DFT results

With r²SCAN, we obtain for Sr2Pd3Ge [R-3m] a bulk resistivity × MFP, c direction of 11.43 10⁻¹⁶ Ω m². With r²SCAN, we obtain for Sc₄Zn₃Al [#166] an average DOS within approximately ±0.2 eV of the Fermi level of 0.681 states/eV per atom. Calculations on IrPt₅ [#10] with LDA (VWN) yield an average DOS within approximately ±0.4 eV of the Fermi level of 1.458 states/eV per atom. In experiments on unstrained MgO (rock-salt, Fm-3m), the band gap is 7.8 eV (approximate). With r²SCAN, we obtain for rock-salt magnesia ([001] axis strained uniaxially by +1%) a calculated E_gap of 5.66 eV. With PBEsol, we obtain for MgHfO3 [C2/m] (remark: without LO-TO splitting) a top zone-centre optical mode of 718 1/cm. With PBEsol, we obtain for YGaCO [R-3m] (on the lattice of YAlCO) a minimum optical phonon frequency ω_min at the Γ point (imaginary modes negative) of 87.98 1/cm. With GFN1-xTB (tight binding), we obtain for InB₃N₄ [#215] (remark: without LO-TO splitting) a top zone-centre optical mode of 892 1/cm. With PBEsol, we obtain for MnRuP4 [P2/m] a volume per atom of 13.6 A^3/atom. Calculations on scandium orthovanadate [#63] with vdW-DF3-opt1 yield an electron band mass of 1.10 m₀. Calculations on Rb₂Cd₂H₄ClF [#139] with rVV10 yield a minimum optical phonon frequency ω_min at the Γ point (imaginary modes negative) of -1384 1/cm. Calculations on hexagonal titanium diboride with HSE06 yield an average DOS within approximately ±0.2 eV of the Fermi level of 0.100 states/eV per atom. Experimentally, unstrained WS2 (P63/mmc) has a thermal conductivity of 53 W/(m K) (bilayer) and a thermal conductivity of 124 W/(m K) (in the basal plane, 295 K). With r2SCAN+D3(BJ), we obtain for 3R-tungsten disulphide (+4.5% (0001) biaxial strain) a minimum optical phonon frequency ω_min at the Γ point (imaginary modes negative) of 283.5 1/cm, a κl,avg (300 K) of 82.21 W/m-K, a lattice thermal conductivity κ⊥ (normal to c) at room temperature of 121.3 W/m-K and an orientation-averaged phonon thermal conductivity at room temperature for isotopically pure material of 102.0 W/m-K. With HSEsol, we obtain for antiperovskite Gd₃AlC (remark: without LO-TO splitting) a top zone-centre optical mode of 252 1/cm. Calculations on Al₆As₅Sb [#156] (-3% (0001) biaxial strain) with r²SCAN yield a volume per atom of 22.8 A^3/atom. With PBEsol, we obtain for Mg2AuGaSe4 [I-42m] a minimum optical phonon frequency ω_min at the Γ point (imaginary modes negative) of 17.72 1/cm. With PBEsol, we obtain for Ru₃Si₂ [#164] an average DOS within approximately ±0.2 eV of the Fermi level of 1.033 states/eV per atom, an arithmetic mean of the Voigt and Reuss shear moduli of 70.77 GPa, an E_Hill of 192.9 GPa, an elastic stiffness c11 of 348.3 GPa, an elastic stiffness c12 of 209.4 GPa and an elastic stiffness c13 of 166.4 GPa. Calculations on VSn₂S₃Se₃ [#146] (under biaxial strain of +2.4% in the (0001) plane, other dimensions fixed) with HSE06+D3(BJ) yield an average DOS within approximately ±0.2 eV of the Fermi level of 0.224 states/eV per atom, an energy difference ΔE with respect to the unstrained lattice of 13.00 meV atom⁻¹ and a mean in-plane stress σ∥ (positive = tensile) of 3.807 GPa. Calculations on ZrTaIr₆ [#123] with PET-MAD-S 1.6 (machine-learned potential) yield a formation enthalpy of -0.79 eV/atom. With r²SCAN, we obtain for Ta5NbN10 [Amm2] a direction-averaged optical dielectric constant of 9.851 and a zero-frequency electronic refractive index (directional average) of 3.139. With r²SCAN, we obtain for Ba₄Sn₂SeS₇ [#1] a formation enthalpy of -1.69 eV/atom. Calculations on InAlTe₃ [#155] with LDA (remark: doubtful: it includes the strain energy of another functional's geometry) yield a formation enthalpy of -0.26 eV/atom. With PBEsol, we obtain for Pt3Au6ZnHg2 [Cmm2] (+2% biaxial strain in the (100) plane) (remark: without LO-TO splitting) a top zone-centre optical mode of 169 1/cm. Calculations on Cu₂CaGeTe₄ [#121] (-2.4% (100) biaxial strain) with PBEsol+D3 yield a calculated direct band gap of 0.894 eV. Calculations on ReVS₃Te [#156] with r2SCAN+D3(BJ) yield an average DOS within approximately ±0.2 eV of the Fermi level of 0.485 states/eV per atom, a DOS spin polarization near EF of -17.72 %, an arithmetic mean of the Voigt and Reuss shear moduli of 21.37 GPa, an E_Hill of 55.82 GPa, an elastic stiffness c11 of 127.2 GPa and an elastic stiffness c12 of 78.34 GPa. Calculations on dimanganese arsenide [#129] ([100] axis strained uniaxially by +2%) with mTASK yield a net magnetization of 2.83 μ_B/atom. Calculations on Zr₃IrNi₂Zn₃ [#189] with BEEF-vdW yield an average DOS within approximately ±0.2 eV of the Fermi level of 0.783 states/eV per atom. Calculations on GaAl₂As₂Sb [#119] (at a pressure of 6 GPa) with PBEsol yield a volume per atom of 23.0 A^3/atom. Calculations on V₂NAs [#194] with HSE06 yield a volume per atom of 11.4 A^3/atom. With PBEsol, we obtain for VPd₂Zn [#123] a Debye temperature ΘD from the average sound velocity of 409.6 K. Calculations on Mg₃Mn₃Se₄Te₂ [#156] (keeping the Mg₃Zn₃Se₄Te₂ lattice) with PBEsol (remark: without LO-TO splitting) yield a top zone-centre optical mode of 299 1/cm. Calculations on BiAlS₃ [#11] with PET-OMAD-S (machine-learned potential) yield a formation enthalpy of -0.73 eV/atom. Calculations on La₂SbTe [#123] with PBEsol yield a product of resistivity and electron mean free path, averaged over directions of 22.48 10⁻¹⁶ Ω m², an in-plane ρ0 × λ (⊥ c) of 22.48 10⁻¹⁶ Ω m², a bulk resistivity × MFP, c direction of 22.47 10⁻¹⁶ Ω m², a polycrystalline Poisson's ratio ν (Hill average) of 0.281, a polycrystalline longitudinal sound velocity of 3.926 km s⁻¹ and a transverse acoustic velocity vT in polycrystalline form of 2.167 km s⁻¹.